Simulation summary

compound & space group & method & result & experimental value \\
\hline
In1 Nb1 O5 Sr1 & C2/c & HSE06 hybrid DFT & calculated min. direct gap 4.20 eV; calculated SOC-corrected band gap 4.18 eV & - \\
Ge1 N2 Sr1 & C2/c & HSE06 hybrid DFT & calculated min. direct gap 3.67 eV; calculated SOC-corrected band gap 3.63 eV & - \\
Fr2AgIrF6 & Fm-3m & HSE06 hybrid DFT & calculated min. direct gap 3.52 eV; calculated SOC-corrected band gap 3.18 eV; calculated smallest direct gap including spin–orbit coupling (SOC) 3.18 eV & - \\
As2 Ca1 Ga2 & P6₃/mmc & HSE06 hybrid DFT & calculated min. direct gap 0.67 eV; calculated SOC-corrected band gap 0.46 eV & - \\
Cu2 Ge1 Se4 Sr1 & Ama2 & r2SCAN meta-GGA & calculated min. direct gap 1.07 eV & - \\
Br7 In1 Na2 Pb2 & Imm2 & r2SCAN+rVV10 & calculated min. direct gap 2.38 eV; calculated SOC-corrected band gap 1.44 eV & - \\
Bi1 Cs1 O6 Te1 & P312 & HSE06 hybrid DFT & calculated min. direct gap 3.15 eV; calculated SOC-corrected band gap 3.04 eV; calculated smallest direct gap including spin–orbit coupling (SOC) 3.17 eV & - \\
Na2AgPSe4 & I-4 & HSE06 hybrid DFT & calculated min. direct gap 1.83 eV; calculated SOC-corrected band gap 1.82 eV & - \\
Cl6 Re1 Sr1 & R-3 & HSE06 hybrid DFT & calculated min. direct gap 2.95 eV & - \\
cubic double perovskite Cs₂AgInBr₆ & - & HSE06 hybrid DFT & calculated min. direct gap 1.28 eV; calculated SOC-corrected band gap 1.26 eV & optical gap = 2.36 eV (powder, diffuse reflectance) \\
Br3 Cu1 Ga1 I1 & P1 & HSE06 hybrid DFT & calculated min. direct gap 3.25 eV; calculated SOC-corrected band gap 3.13 eV; calculated smallest direct gap including spin–orbit coupling (SOC) 3.13 eV & - \\
C₁₈H₁₈O₂ & P-1 & HSE06 hybrid DFT & calculated min. direct gap 4.43 eV; calculated SOC-corrected band gap 4.43 eV & - \\